Calculations on rock-salt ZnO (Fm-3m) with HSE06@PBE yield a calculated band gap of 2.63 eV. When ZnO (P63mc) is measured, the band gap is 3.37 eV (300 K). Calculations on LiPdGa6 (P4/mmm) with PBE yield a density of states within about 0.2 eV of the Fermi level of 0.308 states/eV per atom. Calculations on rock-salt CdS (Fm-3m) with r2SCAN yield a calculated band gap of 0.73 eV. When CdS (wurtzite, P63mc) is measured, the band gap is 2.41 eV (300 K). Calculations on a 2D sheet of BiInBr$_{6}$ (ε$_{biax}$ = +2.4% in plane) with PBEsol yield a calculated band gap of 2.94 eV. Calculations on Ca$_{2}$VOF$_{6}$ (Cc) with PBE+U yield a largest spin moment on one atom of 1.040 μB. With r2SCAN, we obtain for Cd$_{5}$Hg$_{2}$SeTe$_{6}$ (Imm2) (under biaxial strain of +1% in the (001) plane) an energy relative to the unstrained cell of 0.834 meV/atom and a mean in-plane stress, positive in tension of 0.383 GPa. With PBEsol, we obtain for W$_{2}$CoPt (Pmm2) a formation energy of -0.10 eV per atom. Calculations on LiCu (R-3m) (keeping the LiZn lattice) with PBE yield a density of states within about 0.2 eV of the Fermi level of 0.359 states/eV per atom. With PBE+D3(BJ), we obtain for Sn$_{3}$SSe$_{5}$ (P3m1) a volume of 25.1 Å³ per atom. With PBEsol, we obtain for RhIrO$_{4}$ (Cmmm) (pressurized to 12 GPa) (remark: without LO-TO splitting) a highest zone-center phonon of 808 cm⁻¹. With PBEsol, we obtain for AlTaO$_{4}$ (Cmc2$_{1}$) a lattice constant a of 3.618 Å, a lattice constant b of 15.94 Å, a lattice constant c of 4.933 Å, a density of 6.351 g/cm³, a mean distance to the nearest neighbour of 1.838 Å and a shortest distance from Ta to its first shell of neighbours of 1.817 Å. In experiments on AlTaO4 (alumotantite, Pbcn), the density is 7.47 g/cm³. Calculations on ZrSi7C8 (P3m1) with HSE06@PBE yield a calculated smallest direct gap of 1.423 eV. Calculations on SnSi$_{7}$C$_{4}$Ge$_{4}$ (P3m1) (under biaxial strain of -0.8% in the (0001) plane) with PBEsol yield a volume of 15.8 Å³ per atom. With PBEsol, we obtain for Bi2Al4O9 (Pbam) (+6.75% shear strain between [001] and [010]) an energy relative to the unstrained cell of 13.79 meV/atom and a shear stress of 5.448 GPa. With PET-OMat-S (machine-learned potential), we obtain for Na$_{4}$FeO$_{3}$ (Cc) (uniaxial strain ε = +2% along [001]) a volume of 15.6 Å³ per atom. Measurements on unstrained Na4FeO3 (Cc) find a volume of 14.99 Å³/atom (diffraction). With PBEsol, we obtain for beta-V$_{2}$N (uniaxial strain ε = +1% along [11-20]) a mean transverse strain of -0.271 %. With PBEsol, we obtain for Na$_{2}$MgSe$_{2}$ (Ibam) (uniaxial strain ε = +2.4% along [001]) a lowest optical phonon at the zone centre (negative if imaginary) of -37.31 cm⁻¹, a mean electronic relative permittivity of 4.403 and a long-wavelength refractive index (mean over directions) of 2.098. Calculations on SbB$_{7}$P$_{8}$ (Pmm2) with PBE+D3(BJ) yield a formation energy of 0.31 eV per atom. Calculations on a 2D sheet of HfZrSiGeTe$_{8}$ with optB88-vdW yield an electron affinity of 3.46 eV. With PBE, we obtain for Cd$_{5}$ZnP$_{2}$BiAs (Amm2) a volume of 26.9 Å³ per atom. Calculations on TiNbRu$_{2}$ (P4/mmm) (under biaxial strain of +1% in the (001) plane) with PBEsol yield a volume of 14.9 Å³ per atom. Calculations on double perovskite Sr$_{2}$MgMoO$_{6}$ (I4/m) with r2SCAN+D3(BJ) yield a volume of 12.2 Å³ per atom. Experimentally, Sr2MgMoO6 (P-1) has a volume of 12.29 Å³/atom (diffraction). Calculations on AlBAs$_{2}$ (C2/m) with LDA yield a density of states within about 0.2 eV of the Fermi level of 0.256 states/eV per atom. Calculations on ZnTiO$_{2}$Cl$_{2}$ (Pmm2) with PBE+D3(BJ) (remark: doubtful) yield a hole mass (harmonic mean over directions) of 1.161 m_e.